Computed values

PBE predicts that the (010) surface of Ti2GeSi3 (P2/c) (8.3 Å film) has a calculated band gap of 0.00 eV.
r²SCAN+rVV10 gives hexagonal disilver oxide (P-3m1) a volume of 13.9 Å³ per atom. When Ag2O (Pn-3m) is measured, the volume is 17.50 Å³/atom (diffraction).
HSE06@PBE predicts that the (10-10) surface of layered hexagonal AlN (P63/mmc) (11.5 Å film) has an ionization energy of 5.45 eV. When AlN (P63mc) is measured, the ionisation energy is 9.5 eV (air-exposed epitaxial film, unchanged after sputter and anneal, synchrotron ARUPS).
LDA predicts that a free-standing 2D crystal of ordered Hf₀.₅Ti₀.₅S₂ (P2/m) (1 layer thick) has an ionization energy of 6.23 eV.
PBE predicts that a neutral vacancy on the Fe sublattice (12-fold site) in Mo₃Fe₃N (Fd-3m) (supercell size: 28 atoms) (remark: not the ground state; doubtful) has a density of states within about 0.4 eV of the Fermi level of 1.028 states/eV per atom, a spin polarisation near the Fermi level of 5.78 %, a net spin moment of the cell of 11.72 μB and a largest spin moment on one atom of 1.734 μB.
PBE+D3(BJ) predicts that a free-standing 2D crystal of ordered Bi₂Se₀.₅S₂.₅ (Pm) (3 monolayers) (remark: doubtful) has an ionization energy of 5.53 eV.
TPSS predicts that a neutral Ge interstitial in Ge7C (P-3m1) (48-atom cell) has a density of states within about 0.4 eV of the Fermi level of 0.144 states/eV per atom.
GLLB-SC predicts that ordered PbS₀.₅Se₀.₅ (R-3m) has a calculated widest gap near the Fermi level of 1.157 eV and a calculated gap between filled and empty levels of 1.157 eV. Experiment gives PbS0.5Se0.5 (alloy, Fm-3m) a band gap of 0.33 eV (300 K).
PET-OMAD-S (machine-learned potential) predicts that ScTaGa₂Si₂ (C2) has a volume of 15.9 Å³ per atom.
MACE-MPA-0+D3(BJ) (machine-learned potential) gives YSc2AlN4 (I-4m2) a formation energy of -1.67 eV per atom.
PBEsol gives the (100) surface of Ta5NbC6 (C2/m) (4.7 Å film) a surface energy of 3.80 J/m².
PBEsol gives hcp elemental ruthenium (0001) (8.5 Å thick) a mean distance to the nearest neighbour of 2.572 Å, a distance between the film's outermost nuclei of 6.234 Å and a shortest distance between two atoms of 2.572 Å.